wurtzite Si0.5Ge0.5
functional: r²SCAN
lattice constant a: 3.903 Å
lattice constant c: 6.452 Å
density: 3.929 g/cm³
mean distance to the nearest neighbour: 2.396 Å

Sn3Br4I2 (P-3m1, trigonal), +2% biaxial strain in (0001), no Poisson relaxation
functional: r²SCAN
mean electron mass: 0.59 electron masses

LaMnGe (P4/nmm, tetragonal), -1% [001] uniaxial strain
functional: r²SCAN
remark: doubtful: it relaxed to a cell whose proportions differ from the given one's by over 8%
net moment: 1.28 μB per atom

FeSeO (P21/c, monoclinic), external pressure of 10 GPa
functional: SOGGA
calculated smallest direct gap: 0.667 eV

Zr4NbC4 (I4/m)
functional: PET-OMat-S (machine-learned potential)
shear modulus (Hill average): 135.0 GPa
Young's modulus (Hill average): 325.0 GPa
elastic constant C11: 378.6 GPa
elastic constant C12: 81.42 GPa
elastic constant C13: 89.58 GPa
elastic constant C33: 369.8 GPa

CoPt2AgAl4 (Pmmm, orthorhombic)
functional: r²SCAN
density of states within about 0.2 eV of the Fermi level: 0.276 states/eV per atom
spin polarisation near the Fermi level: -5.03 %
largest spin moment on one atom: 1.133 μB

Ag3In2 (P-3m1)
functional: GGA-PBEsol
remark: without LO-TO splitting
top optical phonon: 170 cm⁻¹

K2UO4 (I4/mmm, tetragonal)
functional: revTPSS
volume: 18.1 Å³ per atom
experimental value: volume 17.62 Å³/atom (diffraction)